RbAuS (space group P21/m) by r2SCAN+rVV10 -> density 5.61 g/cm³, energy above competing phases 25 meV/atom, cohesive energy 3.40 eV/atom
NiSc (space group Pm3̄m, #221) by r²SCAN -> formation energy -0.47 eV per atom [experimental value: formation enthalpy -89.3 kJ/mol, or -0.463 eV per atom (give or take 0.024, by direct synthesis calorimetry)]
LiTlAs2O6 (space group P-3) by r2SCAN+rVV10 -> net magnetic moment 0.00 μB per atom
Bi₂KRbO₄ (space group C2, #5) by DD-RSH-CAM with spin-orbit coupling -> calculated excess of the least direct gap over the band gap by DD-RSH-CAM 0.00 eV
C₃N₃Cl₃ (space group C2/c, #15) by r2SCAN+D4 -> formation energy -0.03 eV per atom
Cs₂SiTe₃ (space group C2/m, #12) by r2SCAN+rVV10 -> volume 43.6 Å³ per atom
CsScS₄H₄ (space group I4̄, #82) by HSE06 -> calculated band gap 4.56 eV
AsTeBr (space group P3m1, #156) by r2SCAN+rVV10 -> formation energy -0.25 eV per atom
Ta₂PbO₆ (space group P3̄1m, #162) by PBE -> formation energy -2.52 eV per atom
Mn₂Li₂Cs₃O₈ (space group Cm, #8) by r2SCAN+U -> volume 19.5 Å³ per atom
ZnAg₂GeTe₄ (space group I4̄, #82) by r2SCAN+rVV10 -> volume 30.0 Å³ per atom
NbRhO₄ (space group Cmmm, #65) by r²SCAN -> formation energy -2.04 eV per atom